[DFT (PBE)] molybdenum (Mo) (Im3̄m, no. 229), (001)-plane biaxial strain: +1.5%, cell clamped out of plane: average nearest-neighbor distance = 2.762 angstrom, distance from molybdenum to the closest atom in its first coordination shell = 2.762 angstrom, longest Mo bond length in the first coordination shell = 2.762 angstrom
[r2SCAN+rVV10] Bi4SeS (P-3m1): V/N = 30.0 Å³/atom
[r2SCAN+D3(BJ)] Janus SnSSe (P3m1): calculated direct gap Eg,dir = 1.793 eV
[LDA+U] manganese metasilicate (MnSiO₃) (R3̄, no. 148): total magnetic moment per atom = 0.00 μB per atom
[DFT (PBE)] intermetallic RhCo₂Ag (P3m1, no. 156): formation enthalpy = 0.19 eV atom⁻¹
[DFT (r2SCAN)] intermetallic Co₃Pd (Imm2, no. 44), ε = -3% along [100], all other strain components zero: mean density of states in a window of roughly ±0.2 eV centred on EF = 0.775 states/eV per atom, mean carrier speed at the Fermi energy = 3.762 10⁵ m/s, spin polarisation near the Fermi level = -69.50 %, max. atomic spin moment ms = 1.911 μ_B
[rev-vdW-DF2] MgPbO₂ (magnesium lead oxide) (P4mm, no. 99): G_VRH = 15.11 GPa, VRH-averaged elastic modulus E = 39.26 GPa, second-order elastic constant C11 = 113.6 GPa, second-order elastic constant C12 = 86.68 GPa, second-order elastic constant C13 = 13.68 GPa
[PBE+D3(BJ)] SnGeTe4 (Cmmm): mean density of states in a window of roughly ±0.2 eV centred on EF = 0.889 states/eV per atom
[MACE-MPA-0 (machine-learned potential)] PrN (Fm-3m): incompressibility = 144 GPa
[LAK] B₆N₅As (Cm, no. 8), under 12 GPa pressure: calculated direct gap Eg,dir = 1.702 eV
[PET-OMat-S (machine-learned potential)] intermetallic MnFeNi₂ (P4/mmm, no. 123): formation enthalpy = -0.03 eV atom⁻¹
[DFT (PBE)] GaAlP2 (P3m1), +1.5% uniaxial strain along [11-20]: V/N = 21.0 Å³/atom
[DFT (r2SCAN)] KLaSiS4 (P21/m), -1.5% uniaxial strain along [100]: longest La bond length in the first coordination shell = 2.983 angstrom, mean ε_trans = 0.414 %
[DFT (PBE)] β-gallium(III) selenide (Cc, no. 9): length of lattice vector a = 6.812 angstrom, lattice parameter b = 11.99 angstrom, lattice parameter c = 6.775 angstrom, mass density = 4.769 g cm⁻³, average nearest-neighbor distance = 2.425 angstrom, ∠(a, c) of the conventional cell = 108.6 degrees [measured: a = 6.66 Å (diffraction structure determination, on the paper's own axes)]
[PBE0@PBE] ordered Sn₀.₅Ge₀.₅AlO₃ (R3, no. 146): calculated direct gap Eg,dir = 3.759 eV
[MACE-MPA-0 (machine-learned potential)] NiAs-type MoN (P63/mmc), +2% uniaxial strain along [11-20]: E_strain = 5.984 meV per atom, stress along the uniaxial loading direction (positive for tension) = 9.359 GPa
[DFT (PBEsol)] TiPdSi2 (Pmc21): longest Ti bond length in the first coordination shell = 2.835 angstrom
[GW (G0W0@PBE)] 2H-SnS2 (P-3m1): calculated band gap = 2.07 eV [measured: band gap 2.2 eV (298 K, direct)]
[PBE+D3(BJ)] Na₁₂Au₂CuAgO₈ (Amm2, no. 38), (001)-plane biaxial strain: -3%, cell clamped out of plane: calculated direct gap Eg,dir = 1.598 eV
[DFT (PBE)] Ca₂SbPO₆ (Fm3̄m, no. 225), under 4 GPa pressure (remark: without LO-TO splitting): highest Γ-point phonon frequency = 794 cm^-1
[PET-MAD-S 1.6+D3(BJ) (machine-learned potential)] WMoSe2Te2 (P3m1), +1.5% biaxial strain in the (0001) plane: E_strain = 5.266 meV per atom, average in-plane stress (tensile positive) = 2.417 GPa
[PBE+D3(BJ)] W₃NbS₄Se₄ (P6̄m2, no. 187) (remark: doubtful): mean density of states in a window of roughly ±0.4 eV centred on EF = 0.228 states/eV per atom
[WC] cubic Heusler Mn₃Ga, AFM stacking of FM (110) layers: total magnetic moment per atom = 0.00 μB per atom [measured: Mn3Ga (cubic D0_3, Fm-3m): saturation moment per atom 0.133 μB (film, 300 K, on V-buffered MgO, possible atomic disorder)]
[Stillinger-Weber (force field)] ordered ZnSe₀.₇₅Te₀.₂₅ (P3m1, no. 156) (remark: without LO-TO splitting): highest Γ-point phonon frequency = 327 cm^-1